Computed values

ordered WS0.5Se0.5Te (space group P3m1) (biaxially strained by +1.5% in the (0001) plane) was studied in rev-vdW-DF2, where its cell volume per atom equals 23 A^3/atom.

HfTi3C3N (space group R3m) (biaxially strained by -1.5% in the (0001) plane) was studied in PET-OMat-S (machine-learned potential), where its cell volume per atom equals 10 A^3/atom.

ZnHF (space group F-43m) was studied in PBEsol, where its cell volume per atom equals 10 A^3/atom.

MnCo (space group P-6m2) (uniaxial strain ε = -1.5% along [0001]) was studied in PBEsol, where its cell volume per atom equals 10 A^3/atom.

Within MACE-MPA-0 (machine-learned potential), MoCo2 (space group Fd-3m) is found to have a cell volume per atom of 12 A^3/atom.

ordered Si0.5Ge0.5 (space group P3m1) was studied in GFN1-xTB (tight binding), where its cell volume per atom equals 23 A^3/atom.

Cd2ZnS3 (space group I-4m2) was studied in SevenNet-l3i5 (machine-learned potential), where its cell volume per atom equals 24 A^3/atom.

Within PBE, Cu3Sn (space group P6_3/mmc) (3 GPa) is found to have a cell volume per atom of 14 A^3/atom. In experiments on Cu3Sn (Cmcm) at ambient pressure, the volume is 14.27 Å³/atom (293 K, diffraction).